First-principles data

rhombohedral Ba2PbB6O12 (R-3, #148)
functional: r²SCAN
enthalpy of formation: -2.7 eV/atom

cubic Cs3BiO3 (P213, #198)
functional: r²SCAN
enthalpy of formation: -1.5 eV/atom

triclinic ZnNiB2O5 (P-1, #2)
functional: HSE06
enthalpy of formation: -2.1 eV/atom

orthorhombic Cs2Se2 (Pbam, #55)
functional: r2SCAN+rVV10
enthalpy of formation: -1.2 eV/atom

rhombohedral NaSn2As2 (R-3m, #166)
functional: r²SCAN
enthalpy of formation: -0.3 eV/atom

monoclinic BiHf7Si7O27(BO3)(O2) (Pm, #6)
functional: r2SCAN+rVV10
enthalpy of formation: -3.2 eV/atom

rhombohedral CaZrO3 (R3c, #161)
functional: HSE06
enthalpy of formation: -3.4 eV/atom
measured: CaZrO3 (Pnma): formation enthalpy = -1776 kJ/mol (powder, 298.15 K, hydrofluoric acid solution calorimetry)

monoclinic PdAl4F15 (C2/c, #15)
functional: r²SCAN
enthalpy of formation: -3.4 eV/atom

tetragonal ScHf4N5 (I4/m, #87)
functional: r²SCAN
enthalpy of formation: -2.0 eV/atom

tetragonal Sr3CrO5 (P4/ncc, #130)
functional: r²SCAN
enthalpy of formation: -2.8 eV/atom

triclinic InVO4 (P-1, #2)
functional: r²SCAN
enthalpy of formation: -2.2 eV/atom

In7Te10 (R32)
functional: r2SCAN+rVV10
enthalpy of formation: -0.4 eV/atom

rhombohedral Y3BiO6 (R-3, #148)
functional: HSEsol
enthalpy of formation: -3.1 eV/atom

tetragonal CsNbN2 (I-42d, #122)
functional: HSE06
enthalpy of formation: -0.9 eV/atom

tetragonal Ba2CaLaRu2Ta2O12 (P42/nnm, #134)
functional: r²SCAN
enthalpy of formation: -2.8 eV/atom

monoclinic MgZn10Al18HfO40 (C2/m, #12)
functional: r²SCAN
enthalpy of formation: -2.9 eV/atom

hexagonal Sc2Ta2AlC2Cl (P63/mmc, #194)
functional: r²SCAN
enthalpy of formation: -1.0 eV/atom

hexagonal Y2Tc3Ga (P63/mmc, #194)
functional: r²SCAN
enthalpy of formation: -0.3 eV/atom

tetragonal Hf4Zr2SiN8 (I4/mmm, #139)
functional: r²SCAN
enthalpy of formation: -1.7 eV/atom

Zr3Se (P4/nmm)
functional: r²SCAN
enthalpy of formation: -0.7 eV/atom

TaNbS (P4/nmm)
functional: r²SCAN
enthalpy of formation: -0.7 eV/atom

tetragonal CdSiI2F4 (I-4, #82)
functional: r²SCAN
enthalpy of formation: -2.4 eV/atom

orthorhombic Mg3Mn2Te5 (Imm2, #44)
functional: r²SCAN
enthalpy of formation: -0.9 eV/atom

CsTh2As2P (P-3m1)
functional: r²SCAN
enthalpy of formation: -1.3 eV/atom

CaV7O8 (Fm-3m)
functional: r2SCAN+U
enthalpy of formation: -2.3 eV/atom

trigonal NaZr27Bi18N18 (P3m1, #156)
functional: r²SCAN
enthalpy of formation: -1.2 eV/atom

hexagonal Re2Pt4N (P63/mmc, #194)
functional: r²SCAN
enthalpy of formation: 0.0 eV/atom

orthorhombic ScHf2ZrN5 (Cmcm, #63)
functional: r²SCAN
enthalpy of formation: -1.9 eV/atom

BaTb2Ir6 (P-3m1)
functional: r²SCAN
enthalpy of formation: -0.6 eV/atom

orthorhombic NiIrGe2 (Pmn21, #31)
functional: r²SCAN
enthalpy of formation: -0.3 eV/atom

triclinic AgMg31Ti7NbN32 (P1, #1)
functional: r2SCANh
enthalpy of formation: -1.1 eV/atom

orthorhombic CsB2C4N (Amm2, #38)
functional: r2SCAN+rVV10
enthalpy of formation: -0.5 eV/atom